{"compound": "TiIrRhIn", "space_group": "I-4m2, no. 119", "system": "+1% biaxial strain in (001), no Poisson relaxation", "method": "DFT (LDA)", "density of states within about 0.2 eV of the Fermi level [states/eV per atom]": 0.306, "mean Fermi velocity [10⁵ m/s]": 6.136, "energy relative to the unstrained cell [meV/atom]": 4.234, "mean in-plane stress, positive in tension [GPa]": 4.698}
{"compound": "Mo4C3", "space_group": "Cmmm, no. 65", "method": "DFT-r2SCAN", "density [g/cm³]": 8.927, "mean distance to the nearest neighbour [Å]": 2.146, "lattice constant a [Å]": 6.046, "lattice constant b [Å]": 8.560, "lattice constant c [Å]": 3.018, "mean distance from the Mo site to its first shell of neighbours [Å]": 2.163}
{"compound": "Pt3In2Cu", "space_group": "P-3m1", "method": "DFT-PBEsol", "density of states within about 0.2 eV of the Fermi level [states/eV per atom]": 0.430, "Drude plasma energy (mean over directions) [eV]": 5.530, "Drude plasma energy (in the basal plane) [eV]": 5.419, "Drude plasma energy (along c) [eV]": 5.745, "resistivity times mean free path, ρλ (mean over directions) [10⁻¹⁶ Ω m²]": 12.06, "resistivity times mean free path, ρλ (in the basal plane) [10⁻¹⁶ Ω m²]": 11.60}
{"compound": "ZrAuAl", "space_group": "P63/mmc, no. 194", "system": "-1.5% uniaxial strain parallel to [11-20]", "method": "DFT-HSE06", "volume [Å³ per atom]": 18.3}
{"compound": "ordered Sr0.5Ca0.5PtGa2", "space_group": "Amm2, no. 38", "method": "PET-OMat-S (machine-learned potential)", "bulk modulus [GPa]": 63}
{"compound": "CuSnBi", "space_group": "F-43m, no. 216", "system": "P = 3 GPa", "method": "DFT-HSE06", "calculated band gap [eV]": 0.00}
{"compound": "Ca2O5I", "space_group": "C2, no. 5", "method": "SevenNet-0 (machine-learned potential)", "bulk modulus [GPa]": 64}
{"compound": "MgCu2SiS4", "space_group": "Pmn21, no. 31", "measured": "volume = 18.83 Å³/atom (293 K, diffraction)", "method": "DFT (LDA)", "volume [Å³ per atom]": 17.9}